Computed values

crystal, space group, theory, resistivity ρa at T = 300 K [uOhm cm], c-axis resistivity at 300 K [uOhm cm], expt.
Au5K, #191, PBEsol with spin–orbit coupling, 13, 7.7, -
Pt5HgP, P4/mmm, PBEsol with spin–orbit coupling, 20, 28, -
Ti2P, #189, r²SCAN, 130, 200, -
SnCu3, #194, r²SCAN, 7.5, 6.4, "SnCu3 (Cmcm): resistivity = 8.93 μΩ cm (polycrystal, 295 K, van der Pauw); SnCu3 (phase not stated): resistivity = 8.9 μΩ cm"